DFT results

crystal  space group  system  method  remark  result  experiment
MgSnP2  I-42d  -  a calculation of effective masses (r2SCAN on HSE06's structure, without spin-orbit coupling)  -  splitting between the spin-up and spin-down conduction band minima 0.00 eV; splitting between the lowest and next conduction bands at the conduction band minimum 0.18 eV; minimum energy spacing between the highest and second-highest valence bands near the band edge 0.01 eV; hole effective mass in the lightest direction 0.56 m0; largest principal effective mass of holes 0.66 m0; absolute VBM offset between spin channels 0.00 eV  -
Fe3Pt4Cu  P4/mmm  -  r2SCAN meta-GGA  -  density 15.22 g/cm^3; signed distance to the hull of all other phases (positive above) 22 meV atom⁻¹; cohesive energy per atom 5.39 eV per atom; DOS(E_F) 0.59 per eV per atom  -
stannite CuZn2InSe4  -  temperature: 600, bands: hse06, carriers: holes, doping: 19  strained cells' levels (r2SCAN, without spin-orbit coupling)  -  deformation potential constant for holes 1.4 eV  -
BaIn2P2  P21/m  -  HSE06 hybrid DFT  -  calculated minimum vertical gap between the valence and conduction bands 0.91 eV  -
AcAlO3  Pm-3m  carriers: holes  HSE06 hybrid DFT  -  hole mass m_h along the lowest-mass direction with the HSE06 hybrid functional 1.45 m0; maximum effective mass of holes over all directions with the HSE06 hybrid functional 1.45 m0; assured HSE06 hole DOS effective mass 2.41 m0; valence-band N_v*K* at the HSE06 level 2.1; assured hole complexity factor calculated with the HSE06 hybrid functional 2.1; smallest HSE06-calculated vertical energy distance from the hole band to the next band near the VB edge 0.00 eV  -
half-Heusler TmPtSb  -  -  optB86b-vdW  -  density 11.66 g/cm^3; signed distance to the hull of all other phases (positive above) -158 meV atom⁻¹; DOS(E_F) 0.00 per eV per atom  -
Ba2Al6O11  Pnnm  -  PBE0, of the electrons alone, at long wavelengths  -  birefringence Δn 0.019; index of refraction 1.712  -
ScZr3N4  Cmmm  (021)-oriented surface  r2SCAN meta-GGA  -  specific surface energy 1.57 J/m2  -
K3Y(BO3)2  Pnnm  (100)-oriented surface  r2SCAN meta-GGA  -  specific surface energy 0.69 J/m2  -
B1 HfN  -  -  linear response in PBEsol  -  dimensionless e-ph coupling constant 0.71  -
Zr6N2H  Pnnm  -  r2SCAN meta-GGA  -  r2SCAN superconducting gap anisotropy on the Fermi surface 45 %; intrinsic coherence length ξ_0 from r²SCAN 107 nm; clean-limit London penetration depth (r2SCAN) 107 nm; r2SCAN product λ⟨ω²⟩ of EPC constant and mean square phonon frequency 466 meV²; logarithmic moment ω_log of the Eliashberg spectral function at the r2SCAN level 21.1 meV; thermodynamic critical magnetic field at 0 K 22 mT  -
β-Sr2SiO4  -  -  HSE06, of the electrons alone, at long wavelengths  -  birefringence Δn 0.025; index of refraction 1.724  refractive index = 1.756 (at 589 nm, greatest principal value, immersion)
LaNi2In2  C2/m  -  r2SCAN meta-GGA  -  density 7.86 g/cm^3; signed distance to the hull of all other phases (positive above) -5 meV atom⁻¹; cohesive energy per atom 4.06 eV per atom; DOS(E_F) 0.56 per eV per atom  -
Mo2O5  I-4  -  HSE06 hybrid DFT  -  cell volume per atom 13.0 Å³/atom  -
YRh5  P6/mmm  -  r2SCAN meta-GGA  -  cell volume per atom 16.6 Å³/atom  volume = 16.38 Å³/atom (diffraction)
PbIn2O5  Pnma  -  r2SCAN meta-GGA  -  density 8.14 g/cm^3; signed distance to the hull of all other phases (positive above) 118 meV atom⁻¹; cohesive energy per atom 4.13 eV per atom  -
CuIn5Te8  C2  (121)-oriented surface  r2SCAN+rVV10  -  specific surface energy 0.52 J/m2  -
sulvanite Cu3NbSe4  P-43m  -  r2SCAN+rVV10  -  ΔH_f -0.58 eV per atom  -
1T-LiTiSe2  P-3m1  -  r2SCAN+rVV10  the magnetic order is undecided  maximum on-site magnetic moment 0.82 Bohr magnetons; magnetisation μ_0M 0.16 T; spin polarization ratio at the Fermi energy (absolute value) 82 %; FM stabilisation energy against the most favourable competing order 2 meV per magnetic atom  -
CaZnAl3  I4mm  -  r2SCAN meta-GGA  -  cell volume per atom 19.7 Å³/atom  -
Ruddlesden–Popper Sr3Ti2O7  -  -  r2SCAN meta-GGA  -  magnetic moment 0.00 μB/atom  -
BaPtGe3  I4mm  -  r2SCAN meta-GGA  -  average interband ε_2 from 800 to 2500 nm 29.1; mean absorption cross section per unit volume of a small sphere in water at wavelengths from 700 to 1350 nm 6.0 μm² per μm³; mean absorption cross section per unit volume of a small sphere in water at wavelengths from 400 to 700 nm 14.0 μm² per μm³  -
Sc3SiSe2  Immm  -  phonons alone in r2SCAN, at 300 K  -  electronic mean free path ℓ at T = 300 K calculated with r²SCAN 10.5 nm  -
ZrBiH  P-6m2  -  optB86b-vdW  -  cell volume per atom 17.2 Å³/atom  -
Gd5Te7  P-1  (-112)-oriented surface  r2SCAN meta-GGA  -  work function φ 3.79 eV  -
MgCd2Te3  Cc  -  HSE06 hybrid DFT  -  calculated E_g 2.07 eV  -
Ba2SnBi2  Immm  -  r2SCAN+rVV10  -  spectral width of the hyperbolic region 0.00 eV; CIELAB chroma 2; CIE L* 75.5; a* value 1; b* -1; smallest eigenvalue of the plasma frequency tensor 1.74 eV  -
Cd2SnSiP4  I-4  -  G0W0 with spin-orbit coupling  -  calculated E_g 1.97 eV  -
Sc3ZrN4  Cmmm  -  r2SCAN meta-GGA  -  cell volume per atom 11.5 Å³/atom  -
Ca3Mo2O7  Cmc21  -  r2SCAN meta-GGA  -  density 4.67 g/cm^3; signed distance to the hull of all other phases (positive above) 44 meV atom⁻¹; cohesive energy per atom 5.82 eV per atom  -
Ag2ZnSiO4  Pc  -  r2SCAN meta-GGA  -  density 5.97 g/cm^3; signed distance to the hull of all other phases (positive above) 15 meV atom⁻¹; cohesive energy per atom 4.51 eV per atom  -
InGaSe3  P61  -  r2SCANh  -  static dielectric constant ε_0 11.4  -